Simulation summary

| formula | symmetry | case | observed | theory | remark | result |
|---|---|---|---|---|---|---|
| (100) Ge1 Pb1 S1 Se1 surface | Pmn2₁ | 4.1 Å film | - | DFT (LDA) | doubtful: it includes the strain energy of another functional's geometry | E_surf 0.37 J/m^2 |
| Nb2S3Te | Pmn21 | sheet, 1 layer | - | DFT-r2SCAN | doubtful: it includes the strain energy of another functional's geometry | E_form -1.02 eV atom⁻¹ |
| (001) Ir1 Na4 O4 surface | I4/m | 4.8 Å film | - | DFT-r2SCAN | doubtful | net spin moment 0.33 μ_B/atom |
| Ge2 N2 O1 | - | film with its surfaces parallel to the (110) planes, about 9 Å thick, with Sb for the outermost N | - | DFT-PBE | - | conduction band minimum below the vacuum level 4.39 eV |
| (010) Pb3 Se2 Te1 surface | P2₁/m | 4.4 Å film | - | DFT-r2SCAN | - | theoretical energy band gap 1.65 eV |
| Cd1 S1 Se1 Zn1 | Pmc2₁ | - | Cd0.5Zn0.5S0.5Se0.5 (wurtzite, P63mc): band gap 2.43 eV (film, 300 K, optical transmission) | DFT (LDA) | - | theoretical energy band gap 0.94 eV |
| Ag3 Na5 Se4 | P4̄3m | - | - | DFT (LDA) | - | average volume per atom 21.9 Å3/atom |
| Cd1 O6 Sn2 Zn1 | R3 | Cu substituting for Cd (Cu_{Cd}), 1 in 4 | - | LDA+U | - | theoretical largest spacing between adjacent energy levels near the Fermi level 0.847 eV; theoretical energy gap between occupied and unoccupied states 0.000 eV |
| Br1 Ca1 P1 Sr1 | - | film with its surfaces parallel to the (110) planes, about 9 Å thick (on the ordered crystal's own axes), with Cd for the outermost Ca | - | revPBE | - | density of states within about 0.2 eV of the Fermi energy 0.320 states/eV per atom |
| Mg1 O2 Zn1 | C2/m | Au substituting for Zn (Au_{Zn}) (site 2 of 2), 1 in 6 | Mg1 O2 Zn1 (alloy, P63mc): band gap 4.5 eV (film) | r2SCAN0 | - | theoretical largest spacing between adjacent energy levels near the Fermi level 2.909 eV; theoretical energy gap between occupied and unoccupied states 2.909 eV; total spin moment per cell 1 Bohr magnetons; largest atomic spin magnetic moment 0.526 Bohr magnetons |
| magnesium metasilicate | C2/m | - | MgSiO3 (R-3): highest zone-centre phonon 802 cm⁻¹ (powder, 293 K, Raman spectroscopy) | MACE-MPA-0 (machine-learned potential) | without LO-TO splitting | highest Γ-point phonon frequency 951 cm^-1 |
| B2 LaMg | Pm3̄m | - | - | PET-MAD-S 1.6 (machine-learned potential) | - | compression modulus 33 GPa |